Simulation summary

formula; symmetry; system; method; average volume per atom [Å³ per atom]; measured
Ta; Im-3m; -; EAM (force field); 18.0; volume 18.06 Å³/atom (diffraction)
InGaAsBi; Pmm2; -; DFT (PBEsol); 29.8; -
ordered Hf0.5Zr0.5O2; P-4m2; -0.5% uniaxial strain parallel to [001]; DFT-LDA; 10.7; -
Au2C3I; R-3m; -; DFT (PBEsol); 15.7; -
GdCe2O3; P-3m1; -; SevenNet-0 (machine-learned potential); 15.1; -
AuKH2O2; Pm; -; DFT (PBEsol); 12.8; -
AlRuLa2O6; P4/mmm; pressure: 16 GPa; MACE-MPA-0 (machine-learned potential); 11.1; -
HfCe2O6; I4/mmm; -; DFT (PBEsol); 12.2; -
MnP-type IrSi; Pnma; -; DFT (PBE); 14.5; volume 13.99 Å³/atom (diffraction)
lead fluoride; Fm-3m; Aea2 (Aba2) before optimization; DFT (PBEsol); 17.1; volume 17.46 Å³/atom (diffraction)
β-silver telluride; P21/c; biaxial ε∥ = +3%, (001) plane; PET-OMat-S (machine-learned potential); 24.1; unstrained Ag2Te (P21/c): volume 22.58 Å³/atom (295 K, diffraction)
ordered Sn0.5Si0.5C; P-4m2; -; MACE-MPA-0 (machine-learned potential); 13.3; -
ordered Hf0.25Ti0.75O2; Cm; biaxial ε∥ = -2.25%, (001) plane; PET-OMAD-S (machine-learned potential); 12.2; -
NaLaMoO5; P4/nmm; at 3 GPa; DFT (PBEsol); 14.5; -
ZrTaC2; R-3m; +1% uniaxial strain along [0001]; DFT (PBEsol); 11.8; -
ReMoS4; R3m; pressure: 3 GPa; PBE+D3(BJ); 16.2; -